## trigonal ordered NaCuBr0.5Cl0.5I [P3m1], (1,1) superlattice
PET-OMat-S (machine-learned potential) results
formation energy: -1.0 eV/atom

## orthorhombic AlTa3 [Cmcm]
DFT (PBEsol) results
density of states within about 0.4 eV of the Fermi level: 0.610 states/eV per atom

## trigonal Sc3Sb2Te [P-3m1]
HSE12 results
volume: 25 Å³/atom

## monoclinic ordered In0.5Ga0.5P0.5As0.25Sb0.25 [C2], (3,3) superlattice
DFT (PBEsol) results
remark: doubtful: the gap is so narrow that the bands may be inverted
mean electron effective mass: 0.02 m_e

## monoclinic Y2SrSe2S2 [P2], (2,2) superlattice
r2SCANh results
calculated band gap: 2.3 eV

## trigonal SnAg2As2 [P-3m1]
SevenNet-0 (machine-learned potential) results
formation energy: 0.0 eV/atom

## cubic ScAlO3 (scandium aluminate) [Pm-3m]
r2SCAN meta-GGA results
formation energy: -3.2 eV/atom

## orthorhombic FeSrO2 [Cmcm]
WC results
density of states within about 0.4 eV of the Fermi level: 0.600 states/eV per atom
spin polarisation near the Fermi level: -56.74 %
largest spin moment on one atom: 3.048 μB
experiment: FeSrO2 (P4/mmm): ordered moment = 3.6 μB (for Fe, 10 K, neutron powder diffraction)

## monoclinic HgBeSiGeAs4 [P2], (2,2) superlattice
EV93 results
hole mass (harmonic mean over directions): 0.164 m_e

## Cr2TiTe2Se2 [Cm], 1 + 1 superlattice
PET-OMat-S (machine-learned potential) results
formation energy: -0.5 eV/atom

## orthorhombic Ni2CoFeZr2Hf2 [Amm2], (1,1) superlattice
HSE06 hybrid DFT results
remark: doubtful: it includes the strain energy of another functional's geometry
formation energy: -0.1 eV/atom

## orthorhombic SnZrGe2O8 [Cmmm], (1,1) superlattice
revPBE0 results
calculated band gap: 4.6 eV

## LaCeAu2Sb2Bi2 [Pmm2], 1 + 1 superlattice
r2SCAN meta-GGA results
remark: doubtful: it includes the strain energy of another functional's geometry
formation energy: -0.7 eV/atom

## RuInSn [P4/nbm], 2 + 2 superlattice
r2SCAN meta-GGA results
density: 9.108 g/cm³
mean distance to the nearest neighbour: 2.762 Å
lattice constant a: 6.407 Å
lattice constant c: 11.89 Å
mean distance from Sn to its 15 nearest neighbours: 3.273 Å
mean distance from In to its 15 nearest neighbours: 3.390 Å

## LaFI2, sheet, two monolayers stacked with a 180° twist, iodine above lanthanum
HSE06+D3 results
lattice constant a: 4.286 Å
mean distance to the nearest neighbour: 2.899 Å
height between the outermost atoms: 12.55 Å
spacing of the two layers' centres: 8.111 Å

## hexagonal ordered Mo0.5W0.5N [P-6m2], (3,3) superlattice
DFT (PBEsol) results
volume: 10 Å³/atom